Calculated properties

Q: What does PET-OMat-S (machine-learned potential) give for LaIrGe (I4<sub>1</sub>md)?
A: The atomic volume is 23.1 Å³/atom.

Task: estimate the SevenNet-l3i5 (machine-learned potential) result for Cu<sub>2</sub>ScN<sub>2</sub>I (I-4m2).
Answer: atomic volume 14.6 Å³/atom

In the lab, CO2 (Pa-3) shows a volume of 14.82 Å³/atom (150 K, diffraction).
Q: What does PET-MAD-S 1.6+D3(BJ) (machine-learned potential) give for CO<sub>2</sub> (C2)?
A: The atomic volume is 9.0 Å³/atom.

Q: What does GGA-PBEsol give for Pb<sub>2</sub>ScNbO<sub>6</sub> (Pmm2)?
A: The atomic volume is 13.6 Å³/atom.

Q: What does PET-OMAD-S (machine-learned potential) give for Ca2AsH (P4/mmm)?
A: The atomic volume is 21.2 Å³/atom.

In experiments on Ti (P63/mmc), the volume is 17.64 Å³/atom (diffraction).
Task: estimate the PET-OMAD-S (machine-learned potential) result for face-centered cubic Ti.
Answer: atomic volume 16.7 Å³/atom

Task: estimate the AM05 result for W<sub>2</sub>MoSe<sub>9</sub> (P-3m1).
Answer: atomic volume 29.9 Å³/atom

Measurements on unstrained Co (P63/mmc) find a volume of 11.07 Å³/atom (diffraction).
Task: estimate the MEAM (force field) result for hcp Co (P6<sub>3</sub>/mmc) (biaxially strained by -1.6% in the (0001) plane).
Answer: atomic volume 10.8 Å³/atom

Q: What does GGA-PBE give for CuZn<sub>4</sub> (C2/m) (under uniaxial strain of +1% in the [100] direction)?
A: The atomic volume is 14.1 Å³/atom.

Task: estimate the GGA-PBE result for HfGe (Fm-3m).
Answer: atomic volume 20.1 Å³/atom

Q: What does PET-OMat-S (machine-learned potential) give for RuCoNi2Si8 (P4mm)?
A: The atomic volume is 13.6 Å³/atom.

Task: estimate the CHGNet 0.3.0 (machine-learned potential) result for SnSiO<sub>4</sub> (I4<sub>1</sub>/amd).
Answer: atomic volume 11.2 Å³/atom